DFT results

Crystal & Symmetry & System & experiment & Method & Remark & Result \\
\hline
Sc6BSe5 & C2/m & Br substituting for Se (site 3 of 3), 1 in 15 & - & r2SCAN+rVV10 & - & mean density of states in a window of roughly ±0.4 eV centred on E$_{F}$ 0.440 states/eV per atom \\
trigonal ZrTi$_{2}$N$_{3}$ & P-3m1, no. 164 & Hf-for-Zr substitution (HfZr), substitution level 1/8 & - & r2SCAN & - & mean density of states in a window of roughly ±0.4 eV centred on E$_{F}$ 0.384 states/eV per atom \\
hexagonal Mn$_{12}$Cu$_{11}$AuGa$_{12}$ & P-62m, no. 189 & - & - & r2SCAN & - & mean density of states in a window of roughly ±0.4 eV centred on E$_{F}$ 0.442 states/eV per atom; spin polarisation in the vicinity of the Fermi level -54.38 %; maximum local spin moment 3.909 Bohr magnetons \\
tetragonal La$_{2}$PtPd$_{3}$Al$_{4}$ & P-4m2, no. 115 & Ni-for-Al substitution (NiAl) (site 2 of 3), substitution level 1/16 & - & r2SCAN-L & - & mean density of states in a window of roughly ±0.4 eV centred on E$_{F}$ 0.716 states/eV per atom \\
hexagonal Mg$_{3}$Ru$_{2}$Ga$_{3}$ & P-62m, no. 189 & - & - & WC & - & mean density of states in a window of roughly ±0.4 eV centred on E$_{F}$ 0.479 states/eV per atom \\
PdAl & P213 & Ru substituting for Pd, 1 in 16 & - & r2SCAN+SOC & - & mean density of states in a window of roughly ±0.4 eV centred on E$_{F}$ 0.332 states/eV per atom \\
tetragonal Rh$_{2}$PtIn & I4/mmm, no. 139 & neutral In monovacancy (VIn), simulation box of 32 atoms & - & HSE12s & - & mean density of states in a window of roughly ±0.4 eV centred on E$_{F}$ 0.799 states/eV per atom \\
ZrTaCo3Ni & R3m & - & - & WC & doubtful: the average over energy may be far from the value at the Fermi level itself, and can even change the other way & mean density of states in a window of roughly ±0.4 eV centred on E$_{F}$ 1.283 states/eV per atom \\
cubic PtIn$_{2}$ & Fm-3m, no. 225 & Cr-for-Pt substitution (CrPt), substitution level 1/8 & - & LDA (VWN) & - & mean density of states in a window of roughly ±0.4 eV centred on E$_{F}$ 0.439 states/eV per atom; spin polarisation in the vicinity of the Fermi level -0.85 %; net μ$_{spin}$ per cell 3.428 Bohr magnetons; maximum local spin moment 3.235 Bohr magnetons \\
Ca3PtZn3 & P-1 & - & - & PBEsol & - & mean density of states in a window of roughly ±0.4 eV centred on E$_{F}$ 0.600 states/eV per atom \\
Sc3Pt2Al & C2/m & Cd substituting for Al, 1 in 6 & - & r2SCAN+SOC & - & mean density of states in a window of roughly ±0.4 eV centred on E$_{F}$ 0.561 states/eV per atom \\
tetragonal NbIrCo$_{2}$ & P4/mmm, no. 123 & Fe-for-Co substitution (FeCo), substitution level 1/16 & - & PBEsol & - & mean density of states in a window of roughly ±0.4 eV centred on E$_{F}$ 0.895 states/eV per atom; spin polarisation in the vicinity of the Fermi level -1.58 %; maximum local spin moment 0.860 Bohr magnetons \\
SnSi6C4Ge3 & P1 & In substituting for Si (site 1 of 6), 1 in 18 & - & LDA & - & mean density of states in a window of roughly ±0.4 eV centred on E$_{F}$ 0.108 states/eV per atom \\
V2GaC & P63/mmc & - & - & HSE06 & - & mean density of states in a window of roughly ±0.4 eV centred on E$_{F}$ 0.404 states/eV per atom \\
cubic Ba$_{2}$ScZrO$_{6}$ & Fm-3m, no. 225 & C-for-O substitution (CO), substitution level 1/18 & - & PBEsol & doubtful: the cell isn't fully relaxed & mean density of states in a window of roughly ±0.4 eV centred on E$_{F}$ 0.083 states/eV per atom \\
ReMo3Se8 & Imm2, #44 & P dopant on a Se site (P_Se) (site 4 of 4), 1 in 16 & - & mBEEF & - & mean density of states in a window of roughly ±0.4 eV centred on E$_{F}$ 0.192 states/eV per atom \\
orthorhombic BaAu$_{2}$GaAl & Cmme, no. 67 & Ni-for-Au substitution (NiAu) (4-fold site), substitution level 1/12 & - & PBEsol & - & mean density of states in a window of roughly ±0.4 eV centred on E$_{F}$ 0.558 states/eV per atom \\
monoclinic Ga$_{3}$AlN$_{3}$As & Cm, no. 8 & Si-for-Ga substitution (SiGa) (next to 4 N), dopant: Si, 5.56% & - & HSE06 & - & mean density of states in a window of roughly ±0.4 eV centred on E$_{F}$ 0.042 states/eV per atom \\
hexagonal TiMoAlC & P6$_{3}$mc, no. 186 & - & - & PBEsol & - & mean density of states in a window of roughly ±0.4 eV centred on E$_{F}$ 0.421 states/eV per atom \\
tetragonal Hf$_{5}$RhSb$_{2}$ & I4/mcm, no. 140 & - & - & GAM & - & mean density of states in a window of roughly ±0.4 eV centred on E$_{F}$ 0.973 states/eV per atom \\
HfTa3C4 & I4/mmm & neutral Hf vacancy, 32-atom cell & - & HSE06 & - & mean density of states in a window of roughly ±0.4 eV centred on E$_{F}$ 0.197 states/eV per atom \\
Heusler MnCo$_{2}$Ge & - & - & ordered moment 3.25 μB (for Mn, XMCD) & AM05 & - & mean density of states in a window of roughly ±0.4 eV centred on E$_{F}$ 0.434 states/eV per atom; spin polarisation in the vicinity of the Fermi level 52.68 %; maximum local spin moment 2.976 Bohr magnetons \\
sudovikovite (platinum diselenide) & - & Te-for-Pt substitution (TePt), substitution level 1/9 & - & HSE06+D3(BJ) & - & mean density of states in a window of roughly ±0.4 eV centred on E$_{F}$ 0.101 states/eV per atom \\
tetragonal ZrTiPt$_{2}$Pd$_{4}$ & P4/mmm, no. 123 & - & - & r2SCAN+SOC & doubtful: the average over energy may be far from the value at the Fermi level itself, and can even change the other way & mean density of states in a window of roughly ±0.4 eV centred on E$_{F}$ 0.495 states/eV per atom \\
trigonal IrSn & P-3m1, no. 164 & - & - & r2SCAN+D3(BJ)+SOC & - & mean density of states in a window of roughly ±0.4 eV centred on E$_{F}$ 0.447 states/eV per atom \\
trigonal HfSnS$_{2}$Te$_{2}$ & P3m1, no. 156 & - & - & HISS & - & mean density of states in a window of roughly ±0.4 eV centred on E$_{F}$ 0.228 states/eV per atom \\
triclinic Zr$_{3}$S & P1, no. 1 & - & - & MGGAC & - & mean density of states in a window of roughly ±0.4 eV centred on E$_{F}$ 0.703 states/eV per atom \\
tetragonal Zr$_{2}$VMnGe$_{2}$ & P-4m2, no. 115 & Cu-for-Mn substitution (Cu$_\text{Mn}$), substitution level 1/4 & - & r2SCAN+rVV10 & doubtful & mean density of states in a window of roughly ±0.4 eV centred on E$_{F}$ 0.529 states/eV per atom; spin polarisation in the vicinity of the Fermi level -9.79 %; net μ$_{spin}$ per cell 1.367 Bohr magnetons; maximum local spin moment 3.325 Bohr magnetons \\
Ta5As2P3 & P-6m2 & Sb substituting for P (site 2 of 2), 1 in 9 & - & PBEsol & - & mean density of states in a window of roughly ±0.4 eV centred on E$_{F}$ 0.189 states/eV per atom \\
monoclinic NbTi$_{5}$O$_{12}$ & C2/m, no. 12 & neutral interstitial H (H$_\text{i}$), simulation box of 36 atoms & - & optPBE-vdW & - & mean density of states in a window of roughly ±0.4 eV centred on E$_{F}$ 0.508 states/eV per atom \\
MgYCu4 & F-43m & - & - & rev-vdW-DF2 & - & mean density of states in a window of roughly ±0.4 eV centred on E$_{F}$ 0.452 states/eV per atom \\
Ba3Sc2NbO9 & P-3m1 & neutral Ba vacancy (site 2 of 2), 30-atom cell & - & PBEsol & - & mean density of states in a window of roughly ±0.4 eV centred on E$_{F}$ 0.736 states/eV per atom \\